When AlN (P63mc) is measured, the volume is 10.43 Å³/atom (diffraction). At the DFT-HSE06 level, 3C-aluminium nitride shows a volume of 10.4 Å³/atom.
According to DFT-r2SCAN, ZnNaCs₂F₆ [Fm3̄m] (pressure: 16 GPa) (remark: without LO-TO splitting) has a highest zone-center phonon frequency of 501 cm-1.
At the DFT-r2SCAN level, PdOsSb [F4̄3m] shows a volume of 18.6 Å³/atom.
According to DFT-r2SCAN, Pt₂InSi₂ [C2/m] has a formation energy of -0.52 eV/atom.
According to DFT-r2SCAN, ScAuAg [I4mm] (+2% uniaxial strain along [110]) (remark: without LO-TO splitting) has a highest zone-center phonon frequency of 218 cm-1.
At the GLLB-SC level, Cd₃Mg₃Se₂Te₄ [P3m1] (ε_biax = -1% in the (0001) plane) shows a computed smallest direct gap of 1.932 eV.
At the rVV10 level, Ru₂ZrHfSb₂ [P4̄m2] (+1.2% uniaxial strain parallel to [110]) shows a computed band gap of 0.00 eV.
At the r2SCAN+SOC level, V₂NbTa₂N₅ [P3m1] shows a density of states within about 0.2 eV of the Fermi level of 0.058 states/eV per atom.
According to rev-vdW-DF2, ZnCd₄S₄Se [R3m] (ε_biax = +1.2% in the (0001) plane) has an energy relative to the unstrained cell of 2.049 meV/atom and a mean in-plane stress, positive in tension of 1.092 GPa.
At the PBEsol+D4 level, AuAlSe2 [I-42d] shows a volume of 23.4 Å³/atom.
At the DFT-PBEsol level, GaIr₇ [Fm3̄m] shows a volume of 14.0 Å³/atom.
At the DFT-HSE06 level, Zn₂Hg₂CdTe₅ [I4̄m2] shows a computed smallest direct gap of 0.962 eV.
At the rev-vdW-DF2 level, Ir₇Nb [Fm3̄m] shows a computed band gap of 0.00 eV.
At the PET-MAD-S 1.6 (machine-learned potential) level, Ca₄GeS₅ [I4] shows a volume of 23.0 Å³/atom.
According to PET-OMAD-S (machine-learned potential), Ga4PAs2Bi [Amm2] has a formation energy of -0.17 eV/atom.
According to PBEsol+SOC, niobium(II) sulfide [P6₃/mmc] (hexagonal wurtzite as starting point) (remark: doubtful) has a density of states within about 0.2 eV of the Fermi level of 1.063 states/eV per atom.